- LiSr2Mg2ScN4 (P21/c, no. 14): DFT-r2SCAN G-modulus 60 GPa, Young's modulus E 147 GPa
- Ruddlesden-Popper Ba2PbO4 (I4/mmm): DFT-HSE06 calculated smallest direct band-gap energy Eg,dir 3.28 eV, calculated energy gap including spin-orbit interaction 2.53 eV, mass per unit volume 7.37 g/cm3, energy above the convex hull of competing phases -25 meV per atom; vs expt.: band gap 1.45 eV (powder, diffuse reflectance), density 7.34 g/cm³ (tetragonal)